{"compound": "Fe5Co2MnNi2", "space_group": "P4/mmm", "method": "MEAM (force field)", "volume [Å³/atom]": 12}
{"compound": "BaHfZn2", "space_group": "P4/mmm", "system": "-2% uniaxial strain along [110]", "method": "SevenNet-l3i5 (machine-learned potential)", "remark": "doubtful: it relaxed to a cell whose proportions differ from the given one's by over 8%", "volume [Å³/atom]": 24}
{"compound": "α-Si₃Ta₅", "system": "+0.5% biaxial strain in the (110) plane", "measured": "unstrained Si3Ta5 (I4/mcm): volume 15.76 Å³/atom (diffraction)", "method": "DFT-r2SCAN", "volume [Å³/atom]": 16}
{"compound": "RuMoN2", "space_group": "R-3m", "system": "at 4 GPa", "method": "DFT (LDA)", "volume [Å³/atom]": 9}
{"compound": "Ge₂NiPd₂Ru", "space_group": "P6̄m2", "system": "at 5 GPa", "method": "PET-OMat-S (machine-learned potential)", "volume [Å³/atom]": 14}
{"compound": "GeSi₇Sn₄", "space_group": "Pm", "system": "-1% biaxial strain in the (001) plane", "method": "PET-OMAD-S (machine-learned potential)", "volume [Å³/atom]": 24}
{"compound": "IrRu", "space_group": "P6̄m2", "system": "-2.4% biaxial strain in the (0001) plane", "method": "CHGNet 0.3.0 (machine-learned potential)", "volume [Å³/atom]": 14}
{"compound": "LaO₆ScY₂", "space_group": "R3", "method": "SevenNet-0+D3(BJ) (machine-learned potential)", "volume [Å³/atom]": 15}
{"compound": "F₆RbSnTl", "space_group": "P3m1", "method": "AM05", "volume [Å³/atom]": 18}
{"compound": "rhombohedral LaAlO3", "space_group": "R-3c", "system": "+2% uniaxial strain along [0001]", "measured": "unstrained LaAlO3 (R-3c): volume 10.85 Å³/atom (diffraction)", "method": "DFT-PBEsol", "volume [Å³/atom]": 11}
{"compound": "Dy₂Mn₃Ni", "space_group": "Cmcm", "method": "DFT-PBE", "volume [Å³/atom]": 17}
{"compound": "BaAl2NbO6", "space_group": "R32", "method": "DFT-PBEsol", "volume [Å³/atom]": 11}
{"compound": "N₂PbSi", "space_group": "P3m1", "system": "-1% biaxial strain in the (0001) plane", "method": "MACE-MPA-0+D3(BJ) (machine-learned potential)", "volume [Å³/atom]": 16}
{"compound": "CuPt-type AlInP₂", "system": "+1.5% uniaxial strain along [11-20]", "method": "rev-vdW-DF2", "volume [Å³/atom]": 24}
{"compound": "Hf₂Se₆Zr", "space_group": "P3̄m1", "system": "-2% biaxial strain in the (0001) plane", "method": "PBE+D3(BJ)", "volume [Å³/atom]": 23}
{"compound": "C₆GeSi₇", "space_group": "R3m", "system": "at 1.5 GPa", "method": "rev-vdW-DF2", "volume [Å³/atom]": 12}
{"compound": "GaN₃ScY", "space_group": "P3m1", "method": "DFT-r2SCAN", "volume [Å³/atom]": 12}
{"compound": "stannite-type CdCu₂SnTe₄", "system": "+2.4% biaxial strain in the (001) plane", "method": "DFT-PBEsol", "volume [Å³/atom]": 30}
{"compound": "WC", "space_group": "P63mc", "measured": "WC (P-6m2): volume 10.32 Å³/atom (diffraction)", "method": "DFT-r2SCAN", "volume [Å³/atom]": 13}
{"compound": "Ga₄P₃Sb", "space_group": "Cm", "method": "DFT-PBE", "volume [Å³/atom]": 23}
{"compound": "defect chalcopyrite HgIn₂Se₄", "system": "+1.5% biaxial strain in the (001) plane", "measured": "unstrained HgIn2Se4 (I-4): volume 28.00 Å³/atom (diffraction)", "method": "PET-MAD-S 1.6 (machine-learned potential)", "volume [Å³/atom]": 30}
{"compound": "O₂Ti-II", "system": "+3% biaxial strain in the (010) plane", "measured": "unstrained O2Ti (P42/mnm): volume 10.39 Å³/atom (diffraction)", "method": "vdW-DF-cx", "volume [Å³/atom]": 11}
{"compound": "CuO₂", "space_group": "Cmcm", "measured": "CuO2 (Fmmm): volume 18.93 Å³/atom (diffraction)", "method": "PBE+D3(BJ)", "volume [Å³/atom]": 9}
{"compound": "CMnNb", "space_group": "Pnc2", "system": "+1.2% uniaxial strain along [001]", "method": "SevenNet-0 (machine-learned potential)", "volume [Å³/atom]": 12}
{"compound": "NiPt", "space_group": "R3̄m", "system": "at 1.5 GPa", "method": "PET-OMat-S (machine-learned potential)", "volume [Å³/atom]": 13}
{"compound": "KLaZr2O6", "space_group": "Pmm2", "method": "SevenNet-0 (machine-learned potential)", "volume [Å³/atom]": 15}
{"compound": "cubic Laves phase Zn₂Zr", "measured": "volume 16.86 Å³/atom (diffraction)", "method": "DFT-PBEsol", "volume [Å³/atom]": 16}
{"compound": "GaAl2PAs2", "space_group": "P3m1", "method": "DFT-PBE", "volume [Å³/atom]": 23}
{"compound": "Pb2ZrSnO6", "space_group": "P4/mmm", "method": "DFT (LDA)", "volume [Å³/atom]": 14}
{"compound": "O₃SnZn", "space_group": "R32", "system": "at 5 GPa", "method": "PET-OMat-S (machine-learned potential)", "volume [Å³/atom]": 12}
{"compound": "In3Al3N2As4", "space_group": "P3m1", "system": "at 1.5 GPa", "method": "DFT-PBEsol", "volume [Å³/atom]": 20}
{"compound": "CSi₇", "space_group": "P4̄3m", "method": "MS2", "volume [Å³/atom]": 17}